According to B3LYP, wolframite indium orthotantalate (P2/c) has a V/N of 12 Å³ per atom. When it is measured, the volume is 11.98 Å³/atom (diffraction). According to r2SCAN+rVV10, cubic ruthenium ditelluride (110) has a surface formation energy of 1.4 J m-2. At the r2SCAN meta-GGA level, Zr2Nb2Rh (103) (I4/mmm) shows a vacuum work function of 3.7 eV. At the HSE06, as a correction to r2SCAN+rVV10 level, the (001) surface plane of monazite-type lanthanum chromate(V) shows an ionization energy (HSE06) of 6.39 eV and an E_vac − E_CBM (HSE06, most stable face) of 4.09 eV. According to HSE06 hybrid DFT, BeZnGe2As4 (I-42m) has a computed bandgap of 0.5 eV. At the r2SCAN+rVV10 level, Bi4CdSe7 (P-3m1) shows an enthalpy of formation of -0.5 eV/atom. At the r2SCAN meta-GGA level, FeIrO4 (I41md) shows a first-stage gravimetric O2 release capacity of 1.5 %. According to r2SCAN meta-GGA, BaAu3In3 (Pmmn) has a total magnetic moment per atom of 0.0 μB per atom. According to r2SCAN meta-GGA, a neutral tellurium monovacancy in Y5CuTe4 (I4/m) has a change in total cell magnetization due to one vacancy of 0.00 μB. At the r2SCAN meta-GGA level, a dilute solid solution of tin in Fe2Si3 (P-3m1) shows a Sn solution enthalpy of 1.58 eV, a dissolution energy of tin at saturation of 1.58 eV and a misfit volume of Sn of 13.1 Å³. According to HSEsol, rocksaline MgMoN2 has a V/N of 9 Å³ per atom. As measured, it has a volume of 9.68 Å³/atom (298 K, diffraction). At the r2SCAN+rVV10 level, SnTe (Pnma) shows a volumetric mass density of 6.31 g/cm³, a decomposition energy ΔE_d (compound minus competing phases) of 14 meV per atom and a cohesive energy (E_coh) of 3.22 eV/atom. Measurements on SnTe (Fm-3m) find a cohesive energy of 568 kJ/mol, or 2.94 eV per atom (heats of formation). Measurements on SnTe (cubic, Fm-3m) find a density of 6.45 g/cm³. According to r2SCAN meta-GGA, Ba3AgN (P63/mmc) has a V/N of 35 Å³ per atom. At the r2SCAN+U level, 2H-barium manganese trioxide (P63/mmc) shows an enthalpy of formation of -2.5 eV/atom. According to r2SCAN meta-GGA, In2AlN3 (Cmc21) has an electron density-of-states effective mass of 0.16 mₑ, a valence-band DOS effective mass of 2.48 mₑ, a minimum CB to CB+1 separation ΔE_min around the CBM of 2.63 eV, an effective electron mass m_n* in the direction of lowest mass of 0.16 mₑ, a largest principal value of the conduction-band effective mass tensor of 0.17 mₑ and a splitting between the spin-up and spin-down conduction band minima of 0.00 eV. At the constrained RPA (on r2SCAN's bands without spin) level, SrCuF4 (I4/mcm) (bands: r2scan) shows a cRPA Hubbard U for the frontier d bands of 6.8 eV, a U/W (cRPA, frontier d bands) of 20.76 and a ratio of the intersite electron-transfer energy cost to the hopping-induced orbital broadening of 26.99. At the r2SCAN+rVV10 level, KInTe2 (I4/mcm) shows a volumetric mass density of 4.98 g/cm³ and a cohesive energy (E_coh) of 3.01 eV/atom. According to r2SCAN meta-GGA, Pr24Mg7Mo (P4/mmm) has a V/N of 32 Å³ per atom. At the r2SCAN meta-GGA level, the (112) surface of MgPdAl6 (P4/mmm) shows a vacuum work function of 4.2 eV. At the r2SCAN+rVV10 level, barium hexafluoroantimonate (BaSb2F12) (P-1) shows a bulk modulus B_0 of 28 GPa. According to r2SCAN meta-GGA, potassium beryllium phosphate (KBePO4) (Pna21) has a volumetric mass density of 2.72 g/cm³, a decomposition energy ΔE_d (compound minus competing phases) of -85 meV per atom and a cohesive energy (E_coh) of 5.47 eV/atom. According to r2SCAN (on a learned potential's structures, which DFT didn't relax again where its forces were small, with any size correction from that potential's own relaxations), calcium chromate(VI) (CaCrO4) (I41/amd) (ion: H, by: interstitial, directions: 1) has an interstitial H migration barrier along the lowest-energy path of 0.262 eV. At the r2SCAN meta-GGA level, pyrochlore samarium stannate shows a V/N of 13 Å³ per atom. According to RPBE, the (112) surface of Ni6CuAl (P4/mmm) has an E_ad of H using RPBE of -0.59 eV, an E_ad of S using RPBE of -1.66 eV and a ΔE_H* − ΔE_S* (RPBE) of 1.08 eV. At the r2SCAN meta-GGA level, a neutral nitrogen monovacancy in TbFe2GeN (Cmcm) (N-rich conditions) shows a ΔE_f of 3.2 eV. According to HSE06 hybrid DFT, SnGe2O6 (Ibam) has a computed smallest direct gap of 4.67 eV. At the HSE06+D3 level, DySeF (Pnma) (remark: 4f levels left out) shows a computed smallest direct gap of 4.20 eV and a computed band gap including spin-orbit coupling of 3.70 eV. At the r2SCAN+rVV10 level, monoclinic InGaO3 (100) shows a valence band maximum below the vacuum level of 7.0 eV. According to r2SCAN meta-GGA, Ta5As4 (110) (I4/m) has a vacuum work function of 4.0 eV. At the r2SCAN+U+rVV10 level, the (100) surface of Na3Mn(CO3)(PO4) (P21/m) shows a surface formation energy of 0.6 J m-2. At the r2SCAN+rVV10 level, CuHg2InSe4 (I-42m) shows a shear modulus μ of 17 GPa and a modulus of elasticity of 46 GPa. At the r2SCAN meta-GGA level, Fe4CoB2P (I4/mcm) shows a bulk modulus B_0 of 193 GPa.